1. B2NP (P-4m2): optB88-vdW lowest zone-centre optic mode frequency (negative when imaginary) 414.8 cm^-1
2. RhRu (R-3m, No. 166): PBEsol a 2.660 Å, c-axis length 13.13 Å, mass density 12.62 g/cm3, mean nearest-neighbour distance 2.660 Å
3. B2 AlCo: PBE average DOS within approximately ±0.2 eV of the Fermi level 0.441 states/eV per atom, mean Fermi speed 3.128 10⁵ m/s, modulus of rigidity (Hill average) 109.3 GPa, polycrystalline Young's modulus (Hill) 272.5 GPa, elastic constant C11 279.4 GPa, elastic constant C12 129.5 GPa [experimental value: Young's modulus = 300 GPa (B2, 250 K)]
4. AlN, +0.75% uniaxial strain parallel to [11-20]: PBE+D3 average volume per atom 10.5 Å^3/atom [experimental value: unstrained AlN (P63mc): volume = 10.43 Å³/atom (diffraction)]
5. GaAs, biaxial ε∥ = -1.5%, (001) plane: PET-OMAD-S+D3(BJ) (machine-learned potential) average volume per atom 21.7 Å^3/atom [experimental value: unstrained GaAs (F-43m): volume = 22.59 Å³/atom (diffraction)]
6. L11 CuPt, biaxial ε∥ = +3%, (0001) plane: MEAM (force field) average volume per atom 14.1 Å^3/atom
7. LiF, +3% strain along [001], no Poisson relaxation: HSE06@PBE calculated electronic band gap 11.10 eV [experimental value: unstrained LiF (Fm-3m): band gap = 14.0 eV (approximate value)]
8. YSeH (P-6m2), +0.8% uniaxial strain along [11-20]: PBEsol modulus of rigidity (Hill average) 69.64 GPa, polycrystalline Young's modulus (Hill) 165.7 GPa, energy relative to the unstrained structure 0.473 meV per atom, σ (uniaxial, tension positive) 1.289 GPa, Poisson's ratio (Voigt–Reuss–Hill average) 0.189